First-principles data

crystal & space group & system & functional & volume [Å³/atom] & lab value \\
\hline
AuCaSb & F-43m & - & r2SCAN & 26 & AuCaSb (P63/mmc): volume 23.85 Å³/atom (diffraction) \\
RbKCdO2 & I4mm & - & LDA & 21 & - \\
AgAl5 & P2/m & - & PET-OMat-S (machine-learned potential) & 17 & - \\
MgSO4 & I-4 & ε_[001] = +1%, uniaxial & PBEsol & 17 & unstrained MgSO4 (Pnma): volume 11.39 Å³/atom (300 K, diffraction) \\
ordered Hf0.5Zr1.5Pd & P4mm & - & HSE06 & 20 & - \\
Cu3Pt & Pm-3m & - & rMS-RPBEl & 12 & - \\
Y4Sc & I4/m & - & PET-MAD-S 1.6 (machine-learned potential) & 32 & - \\
Ge5Si2C & Cmm2 & pressurized to 12 GPa & HSE06 & 17 & - \\
rutile MoO2 & - & - & PBEsol & 11 & volume 11.02 Å³/atom (diffraction) \\
Pd5Zn & Cmmm & - & r2SCAN+rVV10 & 14 & - \\
cubic AlP & - & (110) plane strained biaxially by +0.5% & r2SCAN & 21 & - \\
PtSi4C4Sn & P3m1 & - & LDA & 12 & - \\